DFT results

CdCN2 (R-3m), under biaxial strain of -1% in the (0001) plane by DFT (r2SCAN) => lattice constant a 3.512 Å, lattice constant c 14.63 Å, density 4.857 g/cm³, mean distance to the nearest neighbour 1.511 Å, shortest distance from N to its first shell of neighbours 1.227 Å, longest distance from N to its first shell of neighbours 1.227 Å; vs experimental value: unstrained CdCN2 (R-3m): a = 3.532, c = 14.555 Å (diffraction)
Y6WO12 (R-3), under uniaxial strain of +2.4% in the [0001] direction by hybrid DFT (HSE06) => lattice constant a 9.683 Å, lattice constant c 9.533 Å, density 5.851 g/cm³, mean distance to the nearest neighbour 2.087 Å, shortest distance from W to its first shell of neighbours 1.930 Å, longest distance from W to its first shell of neighbours 1.930 Å; vs experimental value: unstrained Y6WO12 (Fm-3m): density 6000 kg/m³; unstrained Y6WO12 (R-3): a = 9.755, c = 9.313 Å (powder X-ray diffraction)
InAlSb2 (Pmmn) by DFT-PBEsol => lattice constant a 3.217 Å, lattice constant b 5.819 Å, lattice constant c 10.52 Å, density 6.497 g/cm³, mean distance to the nearest neighbour 2.913 Å
HfTi2V6Mn3 (Immm), under biaxial strain of -3.6% in the (001) plane by DFT (r2SCAN) => lattice constant a 4.055 Å, lattice constant b 8.397 Å, lattice constant c 9.192 Å, density 7.902 g/cm³, mean distance to the nearest neighbour 2.475 Å, shortest distance from Ti to its first shell of neighbours 2.513 Å
Ga2Al2PAs3 (Cm) by DFT (r2SCAN) => lattice constant a 14.75 Å, lattice constant b 3.964 Å, lattice constant c 6.864 Å, density 4.199 g/cm³, mean distance to the nearest neighbour 2.414 Å, β of the conventional cell 117.7 °
β-Ga2O3 (C2/m), under biaxial strain of -3% in the (001) plane by DFT (r2SCAN) => lattice constant a 11.91 Å, lattice constant b 2.957 Å, lattice constant c 5.949 Å, density 6.114 g/cm³, mean distance to the nearest neighbour 1.853 Å, shortest distance from Ga to its first shell of neighbours 1.827 Å; vs experimental value: Ga2O3 (beta (monoclinic), C2/m): a = 12.214, b = 3.037, c = 5.798 Å (on the paper's own axes); unstrained Ga2O3 (β, C2/m): density 5.95 g/cm³
SnGeSiO6 (P312) by DFT (r2SCAN) => lattice constant a 4.762 Å, lattice constant c 4.398 Å, density 6.065 g/cm³, mean distance to the nearest neighbour 1.827 Å, shortest distance from Sn to its first shell of neighbours 2.088 Å, longest distance from Sn to its first shell of neighbours 2.088 Å
InAl4N5 (Imm2), under biaxial strain of -1% in the (001) plane by DFT (r2SCAN) => lattice constant a 3.130 Å, lattice constant b 15.79 Å, lattice constant c 4.529 Å, density 4.345 g/cm³, mean distance to the nearest neighbour 1.903 Å, shortest distance from Al to its first shell of neighbours 1.871 Å
AlBN2 (Pmn21) by DFT (r2SCAN) => lattice constant a 2.830 Å, lattice constant b 5.016 Å, lattice constant c 4.518 Å, density 3.408 g/cm³, mean distance to the nearest neighbour 1.636 Å, shortest distance from N to its first shell of neighbours 1.546 Å
NbS2 (R-3m), at 1.5 GPa by r²SCAN+D3(BJ) => lattice constant a 3.350 Å, lattice constant c 17.74 Å, density 4.536 g/cm³, mean distance to the nearest neighbour 2.466 Å, shortest distance from S to its first shell of neighbours 2.466 Å, longest distance from S to its first shell of neighbours 2.466 Å; vs experimental value: NbS2 (phase not stated) at ambient pressure: density 4.4 g/cm³
ScAlO3 (P21/m), under biaxial strain of -1.5% in the (100) plane by DFT (r2SCAN) => lattice constant a 5.218 Å, lattice constant b 3.187 Å, lattice constant c 7.323 Å, density 3.415 g/cm³, mean distance to the nearest neighbour 1.841 Å, shortest distance from O to its first shell of neighbours 1.752 Å; vs experimental value: unstrained ScAlO3 (perovskite, Pnma): density 4.28 g/cm³
TaVIr2O8 (Immm), under biaxial strain of -1% in the (001) plane by DFT (r2SCAN) => lattice constant a 6.123 Å, lattice constant b 6.381 Å, lattice constant c 6.528 Å, density 9.691 g/cm³, mean distance to the nearest neighbour 1.955 Å, shortest distance from Ir to its first shell of neighbours 1.975 Å
Nb4AsP3 (C2), under biaxial strain of +1.5% in the (001) plane by DFT (r2SCAN) => lattice constant a 4.838 Å, lattice constant b 11.70 Å, lattice constant c 4.736 Å, density 6.683 g/cm³, mean distance to the nearest neighbour 2.552 Å, shortest distance from P to its first shell of neighbours 2.539 Å
Sc2InAlN4 (R-3m) by DFT-PBEsol => lattice constant a 3.142 Å, lattice constant c 30.33 Å, density 5.528 g/cm³, mean distance to the nearest neighbour 2.187 Å, shortest distance from Al to its first shell of neighbours 2.134 Å, longest distance from Al to its first shell of neighbours 2.134 Å
BaCo2F6 (P-31m) by hybrid DFT (HSE06) => lattice constant a 5.448 Å, lattice constant c 5.543 Å, density 4.302 g/cm³, mean distance to the nearest neighbour 2.115 Å, shortest distance from Co to its first shell of neighbours 2.053 Å, longest distance from Co to its first shell of neighbours 2.053 Å
Mg3SSe2 (Immm), -2% biaxial strain in the (001) plane by DFT (r2SCAN) => lattice constant a 3.721 Å, lattice constant b 5.272 Å, lattice constant c 11.54 Å, density 3.857 g/cm³, mean distance to the nearest neighbour 2.621 Å, shortest distance from Se to its first shell of neighbours 2.638 Å